[PBEsol+SOC] orthorhombic Ru₅NiGe₃Si₃ (Imm2, No. 44), +0.8% uniaxial strain along [010]: density of states within about 0.4 eV of the Fermi level = 0.430 states/eV per atom
[rVV10] hexagonal TaSnMo₂Se₈ (tantalum tin molybdenum selenide) (P6̄m2, No. 187): density of states within about 0.4 eV of the Fermi level = 0.377 states/eV per atom
[PBEsol] hexagonal cadmium telluride (CdTe) (P6₃/mmc, No. 194): density of states within about 0.2 eV of the Fermi level = 0.219 states/eV per atom, mean Fermi velocity = 4.812 10⁵ m/s
[mBJ] KNaSbNbO6 (F-43m), +3% biaxial strain in the (110) plane, other dimensions held: computed band gap = 2.36 eV
[MACE-MPA-0+D3(BJ) (machine-learned potential)] cubic sodium niobate (NaNbO₃) (Pm3̄m, No. 221): volume = 12.7 Å³/atom; vs experiment: volume = 12.24 Å³/atom (diffraction)
[PBEsol] rhombohedral ordered Ge₀.₅Si₂.₅N₄ (R3̄m, No. 166), +1.5% biaxial strain in the (0001) plane: static dielectric constant = 13.8
[AM05] rhombohedral sodium hydroxide (NaOH) (R3m, No. 160), +2.25% shear strain between [0001] and [11-20]: energy relative to the unstrained cell = 0.406 meV/atom, shear stress = 0.568 GPa
[optB86b-vdW] tetragonal Ag₂CaNI (P4/mmm, No. 123) (remark: doubtful): volume = 20.0 Å³/atom